Computed values

TaS2 in R-3m
functional: DFT (LDA)
average volume per atom: 18.7 Å³ per atom
observed: TaS2 (Fmm2): volume = 35.06 Å³/atom (diffraction)

RbLiCd3O4 in Cm, monoclinic, +1% strain along [010], no Poisson relaxation
functional: DFT-HSE06
calculated smallest direct gap: 2.065 eV
strain energy Es: 0.553 meV per atom
uniaxial tensile stress (negative in compression): 1.129 GPa

IrPtCu2 in P4mm, on the lattice of IrNiCu2
functional: DFT-PBEsol
ρ(300 K): 8.9 μΩ-cm

MgSiO3 in C2/m, monoclinic
functional: DFT-PBEsol
calculated smallest direct gap: 4.802 eV
observed: MgSiO3 (enstatite, Pbca): band gap = 8.8 eV (300 K, normal-incidence specular reflectance)

In4NPAs2 in R3m
functional: DFT (LDA)
average DOS within approximately ±0.2 eV of the Fermi level: 0.098 states/eV per atom

CaC2N2Se2 in C2/c, +2.4% uniaxial strain along [010]
functional: DFT-HSE06
calculated smallest direct gap: 4.158 eV

Na2Se in Fdd2, orthorhombic
functional: DFT-HSE06
remark: without LO-TO splitting
highest phonon wavenumber at q = 0 (without LO–TO splitting): 216 1/cm

Ba2LaTaO6 in C2/m, monoclinic, -3% isotropic strain within the (001) plane
functional: DFT-PBEsol
lowest optical-branch frequency at the BZ center (negative for an imaginary mode): 95.01 1/cm
orientationally averaged electronic relative permittivity εr,∞: 4.783
zero-frequency electronic refractive index (directional average): 2.187